Calculated properties

| Formula | Space group | System | Method | Remark | Result | experiment |
|---|---|---|---|---|---|---|
| monoclinic Cd2HgZnSe4 | #8 | +0.8% biaxial strain in the (001) plane | LDA | doubtful: the gap is so narrow that the bands may be crossed or inverted | calculated lowest direct bandgap 0.042 eV | - |
| trigonal Sr3Ti2ZrO9 | #164 | +2.4% biaxial strain in the (0001) plane | HSE06 | - | calculated lowest direct bandgap 3.734 eV | - |
| cubic lithium zinc phosphide | #216 | -1% biaxial strain in the (111) plane | DD-RSH-CAM | - | calculated lowest direct bandgap 2.701 eV | - |
| B1 magnesium selenide | - | +2.4% uniaxial strain along [001], other dimensions held | HSE06 | - | calculated lowest direct bandgap 3.307 eV | unstrained MgSe (zinc blende, F-43m): band gap = 4.05 eV (300 K) |
| cubic Hg3Te2Cl2 | #199 | - | r²SCAN+D3(BJ) | - | calculated lowest direct bandgap 2.269 eV | smallest direct gap = 2.82 eV (295 K, absorption edge) |
| tetragonal CaGeTe2 | #123 | - | ωB97X | - | calculated lowest direct bandgap 4.539 eV | - |
| monoclinic Na2CaHfTe4 | #10 | -0.8% biaxial strain in the (001) plane | MN15-L | - | calculated lowest direct bandgap 0.445 eV | - |
| tetragonal La2Zn2AsSbO2 | #99 | +2.4% biaxial strain in the (001) plane, other dimensions held | HSE06 | - | calculated lowest direct bandgap 0.800 eV; elastic strain energy 13.23 meV per atom; mean biaxial stress (tension positive) 4.112 GPa | - |
| BaSrHf3Se8 | Cm | - | DD-r²SCANH | - | calculated lowest direct bandgap 2.512 eV | - |
| cubic CsRbKBi | #216 | - | r²SCANh | - | calculated lowest direct bandgap 1.266 eV | - |
| ZnGa2SiAs4 | I-42m | -2% biaxial strain in the (100) plane | HSE06 | - | calculated lowest direct bandgap 1.716 eV; elastic strain energy 7.300 meV per atom; mean biaxial stress (tension positive) -2.687 GPa | - |
| tetragonal AgCd2GaTe4 | #121 | +0.5% biaxial strain in the (001) plane | DD-r²SCANH | - | calculated lowest direct bandgap 1.512 eV | - |
| rhombohedral AsAt3 | #148 | at 1.5 GPa | r²SCAN+D3(BJ) | - | calculated lowest direct bandgap 1.638 eV | - |
| Sn3GeO8 | P-4m2 | +2% biaxial strain in the (110) plane, other dimensions held | DD-PBE0 | - | calculated lowest direct bandgap 3.701 eV | - |
| monoclinic Sn2Si3Ge3 | #6 | -1% uniaxial strain along [001] | ωB97X | doubtful | calculated lowest direct bandgap 5.026 eV | - |
| cubic Cu3AsS4 | #215 | +1% uniaxial strain along [110] | HSE06 | doubtful | calculated lowest direct bandgap 0.844 eV | unstrained Cu3AsS4 (Pmn21): smallest direct gap = 1.44 eV (optical and photocurrent spectra) |
| BeCd2Te3 | P3m1 | -2.4% biaxial strain in the (0001) plane | GW (G0W0 from r²SCAN) | - | calculated lowest direct bandgap 1.926 eV | - |
| tetragonal zirconium dioxide | #137 | - | WC | - | calculated lowest direct bandgap 4.116 eV | ZrO2 (tetragonal, P42/nmc): smallest direct gap = 5.87 eV (film, nanostructure, 5 nm layers in Al2O3 nanolaminate, Al2O3 absorption subtracted, optical transmission and reflection) |
| rhombohedral Mg3ZnSn2O8 | #166 | - | v2-sregTM | - | calculated lowest direct bandgap 1.560 eV | - |
| GaAl4PSb4 | R3m | - | HSE06 | - | calculated lowest direct bandgap 0.798 eV | - |
| rhombohedral TlYTe2 | #160 | - | PBEsol | - | calculated lowest direct bandgap 1.422 eV | - |
| monoclinic CsKH2S2 | #6 | +1% biaxial strain in the (100) plane | HSE06 | - | calculated lowest direct bandgap 4.021 eV | - |
| orthorhombic Fr2CuAgO4 | #38 | +2% uniaxial strain along [100] | HSE06 | - | calculated lowest direct bandgap 3.064 eV; elastic strain energy 4.229 meV per atom; σ_uniaxial (tensile > 0) 2.765 GPa | - |
| Al2InGa2As5 | Cm | +2.4% biaxial strain in the (010) plane | PBEsol | - | calculated lowest direct bandgap 0.265 eV | - |